Computed values

| Compound | Symmetry | Case | Theory | Remark | Result | lab value |
|---|---|---|---|---|---|---|
| AlNbO$_4$ | Pnc2 | - | BLYP+U | doubtful | conduction-band effective mass 3.09 m0 | - |
| GeSn | Imm2 | +3.38% shear, axes [010] and [100] | SOGGA | without LO-TO splitting | highest optical phonon frequency at Γ 250 1/cm | - |
| Ag$_4$BaMg$_2$Sr$_5$ | I4/mmm | - | PET-MAD-S 1.6 (machine-learned potential) | - | average volume per atom 32.4 Å^3/atom | - |
| AsOsPd | F$\bar{4}$3m | - | r2SCAN-L | - | computed bandgap 0.00 eV | - |
| BaCaEu$_4$ | P4/mmm | - | SevenNet-0 (machine-learned potential) | without LO-TO splitting | highest optical phonon frequency at Γ 109 1/cm | - |
| AgCs$_4$I$_3$ | Cmmm | under 4 GPa | r2SCAN | - | frequency of the lowest Γ-point optical mode (negative values denote imaginary frequencies) -31.57 1/cm; average electronic part of the relative permittivity 3.826; long-wavelength index of refraction (isotropic average) 1.956 | - |
| AsClSe | C2/m | under 2 GPa | DD-PBE0 | - | computed min. direct gap 1.849 eV | - |
| IrPSb | P2$_1$/c | -3% (001) biaxial strain | r2SCAN | - | E(ε) − E(0) 42.80 meV atom⁻¹; average in-plane normal stress (+ tensile, − compressive) -12.81 GPa | - |
| CoFe$_3$Sn$_8$ | P422 | - | vdW-DF-C09 | not the ground state | D(E) averaged from about 0.4 eV below to about 0.4 eV above E$_F$ 0.756 states/eV per atom; spin polarization around the Fermi energy -35.72 %; maximum local spin moment 1.943 μ_B | - |
| YTlGeI6 | P312 | - | HSE06 | - | computed bandgap 3.45 eV | - |
| F$_4$Ge | I$\bar{4}$3m | under 4 GPa | MACE-MPA-0+D3(BJ) (machine-learned potential) | - | frequency of the lowest Γ-point optical mode (negative values denote imaginary frequencies) 159.9 1/cm | - |
| CaO | - | under 8 GPa | SCAN+rVV10 | - | average volume per atom 12.9 Å^3/atom | CaO (Fm-3m) at ambient pressure: volume = 13.92 Å³/atom (300 K, diffraction) |
| Al$_2$GaHf | P4/mmm | - | LDA | - | E$_f$ -0.41 eV per atom | - |
| Ba$_3$OS$_2$ | P$\bar{3}$m1 | - | r2SCAN | - | frequency of the lowest Γ-point optical mode (negative values denote imaginary frequencies) 54.20 1/cm | - |
| AlGa$_2$Ni$_2$ | P$\bar{3}$m1 | -0.5% (0001) biaxial strain | HSE06 | - | average volume per atom 13.4 Å^3/atom | - |
| Mg$_5$O$_6$Zn | P31m | - | rigid-ion Morse (force field) | - | average volume per atom 12.0 Å^3/atom | - |
| CoAuIn3 | P3m1 | - | HSE06 | - | computed bandgap 0.00 eV | - |
| Hg$_2$MgSe$_2$Te | Immm | - | HSE06 | - | E$_f$ -0.42 eV per atom | - |
| C$_5$Nb$_3$W$_2$ | P$\bar{6}$m2 | - | PBEsol | - | E$_f$ -0.22 eV per atom | - |
| Cu6MgAl | P-6m2 | - | r2SCAN | - | average volume per atom 12.4 Å^3/atom | - |
| F$_6$Se | Im$\bar{3}$m | under 8 GPa | CHGNet 0.3.0+D3(BJ) (machine-learned potential) | without LO-TO splitting | highest optical phonon frequency at Γ 757 1/cm | - |
| CaAl2Si2-type As$_2$BaCd$_2$ | - | under 2 GPa | LAK | - | average volume per atom 28.2 Å^3/atom | - |
| AlCNSi | P3m1 | +3% equibiaxial strain in (11$\bar{2}$0), other strain components zero | HSE06 | - | computed min. direct gap 4.659 eV | - |
| cubic antiperovskite Ca$_3$GeO | - | under 8 GPa | HSE06 | - | average volume per atom 19.0 Å^3/atom | Ca3GeO (Pm-3m) at ambient pressure: volume = 21.14 Å³/atom (diffraction) |
| Pb$_4$SSe$_2$Te | Cm | uniaxial ε_[001] = +2%, ε$_⊥$ = 0 | HISS+SOC | - | E(ε) − E(0) 1.825 meV atom⁻¹; axial stress under uniaxial loading (tensile positive) 0.568 GPa | - |
| IrPTe | P2$_1$3 | - | HSE06 | - | C44 100.1 GPa; Hill-averaged Poisson ratio 0.225; polycrystalline longitudinal elastic wave velocity v$_l$ 5.628 km s⁻¹; transverse wave speed c$_T$ in a polycrystalline solid 3.353 km s⁻¹; Debye temperature derived from elastic moduli 419.8 K | - |
| PdFeOTe | P4/nmm | - | mBEEF | doubtful: it relaxed to a cell whose proportions differ from the given one's by over 8% | average volume per atom 17.1 Å^3/atom | - |
| ILi$_6$O$_5$P | F$\bar{4}$3m | - | LDA | - | computed min. direct gap 5.399 eV | - |
| trigonal BaSi$_2$ | - | under 4 GPa | PET-OMAD-S (machine-learned potential) | - | average volume per atom 22.9 Å^3/atom | BaSi2 (P-3m1) at ambient pressure: volume = 25.20 Å³/atom (diffraction) |
| Co$_2$GeTi | Fm$\bar{3}$m | +2% equibiaxial strain in (110), other strain components zero | r2SCAN | - | computed bandgap 0.00 eV | - |
| L21 Fe$_2$MnSi | - | ε_[001] = +1.5%, uniaxial | r2SCAN+SOC | - | net magnetic moment μ 0.75 μ_B/atom | unstrained Fe2MnSi (L21, Fm-3m): saturation moment per atom = 0.44 μB (spontaneous magnetisation at 4.2 or 5 K) |
| Ge$_3$Ni$_4$Sn$_5$ | P$\bar{4}$3m | ε_[001] = +0.8%, uniaxial | r2SCAN | without LO-TO splitting | highest optical phonon frequency at Γ 217 1/cm | - |